Simulation summary

formula & space group & case & functional & result & experiment \\
\hline
wurtzite ZnS & - & starting from the wurtzite structure & DFT (PBE) & εs 9.2 & ZnS (ZnS type): static permittivity = 8.3 \\
MoRu intermetallic & P6̄m2 & [112̄0] axis strained uniaxially by +2% & DFT (PBEsol) & volume per atom 14.4 Å^3/atom & - \\
w-BN & P6₃mc & - & MS2 & volume per atom 5.9 Å^3/atom & BN (F-43m): volume = 5.91 Å³/atom (diffraction) \\
LaZnPO & P4/nmm & -1% biaxial strain in the (100) plane & PET-OMAD-S (machine-learned potential) & softest optical mode frequency at q = 0 (negative if unstable) 47.14 cm^-1 & - \\
BPO₄ & I222 & [100] axis strained uniaxially by -1.5% & PBE+D3(BJ) & unit cell dimension a 4.163 Å; lattice parameter b 4.482 Å; length of lattice vector c 7.441 Å; density 2.530 g/cc; nearest-neighbor distance averaged over all atoms 1.511 Å; shortest B–neighbor distance in the first coordination shell 1.501 Å & unstrained BPO4 (high-cristobalite type, I-4): density = 2.802 g/cm³ (X-ray density) \\
Rb₂AgInF₆ (rubidium silver indium fluoride) & Fm3̄m & - & rSCAN & volume per atom 17.6 Å^3/atom & - \\
ZrTiO4 & P-4m2 & at 12 GPa & GW (G₀W₀@PBE) & calculated bandgap 3.92 eV & ZrTiO4 (alloy, Pbcn) at ambient pressure: band gap = 3.65 eV (diffuse reflectance at room temperature) \\
Au & I4/mmm & - & EAM (force field) & elastic tensor component C44 53.49 GPa; ν (Hill average) 0.432 & Au (Fm-3m): Poisson's ratio = 0.42 (hard drawn) \\